La$_2$ScAlO$_6$ (space group P2$_1$/c) | MPB, on r2SCAN with the gap of HSE06 | short-wavelength limit of anomalous group-velocity dispersion in a waveguide 545 nm
RaBaSi (space group Pnma) | DFT (r2SCAN) | calculated energy gap 0.06 eV
ZnAlSiN$_3$ (space group Cm) | DFT (r2SCAN) | calculated direct band gap 3.18 eV
pyrite-type CdS$_2$ | DFT (r2SCAN) | volume 21.3 Å3/atom
InSiTe$_3$ (space group R$\bar{3}$), temperature: 300 | r2SCAN+rVV10 | phonon thermal conductivity κ$_{ph}$ in the direction where it is highest, from the Boltzmann equation with r2SCAN at 300 K 2.39 W/mK | mean κ$_{lat}$ at 300 K with no phonon–isotope scattering (r2SCAN phonon BTE) 1.89 W/mK | four-phonon contribution to the total scattering rate of heat-carrying phonons at 300 K (BTE, r2SCAN) 6.1 % | phonon MFP at 50% of cumulative κ$_L$ at 300 K from the Boltzmann transport equation with r2SCAN 39.9 nm | κ$_{ph}$,a (300 K, r2SCAN BTE) 2.39 W/mK | r2SCAN lattice thermal conductivity κ$_L$ in the b direction at 300 K from the phonon Boltzmann equation 2.39 W/mK; vs measured: InSiTe3 (P-3): thermal conductivity 0.75 W/(m K) (polycrystal, 95% dense, 295 K, laser flash)
Zr$_5$RuSb$_3$ (21$\bar{3}$0) surface (space group P6$_3$/mcm) | DFT (r2SCAN) | surface energy per unit area 1.15 J m⁻²
La$_5$BiTe$_4$ (space group I4/mmm) | r2SCAN+rVV10 | volumetric mass density 6.83 g/cm^3 | energy relative to the most stable decomposition products 3 meV/atom | cohesive energy of the solid 5.09 eV atom⁻¹ | density of states at the Fermi level 0.62 per eV per atom
wurtzite MgTe (space group P63mc) | r2SCAN+rVV10 | magnetization M 0.00 μ_B/atom